DFT results

* Hf₄CN₃ (C2/m, #12), biaxially strained by +1.5% in the (001) plane: CHGNet 0.3.0 (machine-learned potential) volume 12.0 A^3/atom
* Ta₃VO₁₀ (Amm2, #38): DFT-r2SCAN volume 16.2 A^3/atom
* ThTi₂O₆ (thorium titanate) (C2/c, #15): PET-MAD-S 1.6 (machine-learned potential) volume 12.1 A^3/atom; vs observed: volume = 12.11 Å³/atom (diffraction)
* In2AlAsSb2 (P3m1), at 2 GPa: SevenNet-l3i5+D3(BJ) (machine-learned potential) volume 29.8 A^3/atom
* Au₃Zn (Pm-3m, #221): DFT-PBEsol volume 16.3 A^3/atom; vs observed: Au3Zn (Cmce): volume = 16.26 Å³/atom (diffraction)
* cubic CaTiO3 (Pm-3m): DFT-PBE volume 11.7 A^3/atom; vs observed: CaTiO3 (Pnma): volume = 11.18 Å³/atom (diffraction)
* MnCo (P4/mmm, #123), biaxially strained by -3% in the (110) plane: DFT-PBEsol volume 9.8 A^3/atom
* ordered In₀.₈Al₀.₂P₀.₂Sb₀.₈ (P4mm, #99): DFT-PBEsol volume 25.8 A^3/atom
* CeO (cerium monoxide) (Fm-3m, #225): PET-OMat-S (machine-learned potential) volume 15.4 A^3/atom
* Ta5CB4 (R-3m), at 3 GPa: DFT-PBEsol volume 11.6 A^3/atom
* MgCdZnS₃ (P3m1, #156): DFT-PBEsol volume 22.2 A^3/atom
* CuNi₇C₂ (P4/mmm, #123): DFT (LDA) volume 9.8 A^3/atom
* ordered ZnS₀.₅Te₀.₅ (P3m1, #156): PET-OMat-S+D3(BJ) (machine-learned potential) volume 23.7 A^3/atom
* Sr₂HfSnO₆ (Fm-3m, #225): DFT-PBEsol volume 13.6 A^3/atom
* Sn₂PO₄Cl (Ama2, #40), biaxially strained by +0.8% in the (001) plane: PET-OMAD-S (machine-learned potential) volume 17.5 A^3/atom; vs observed: unstrained Sn2PO4Cl (Ama2): volume = 17.37 Å³/atom (diffraction)
* In2AlGaSb3As (Cm): PET-OMat-S (machine-learned potential) volume 31.4 A^3/atom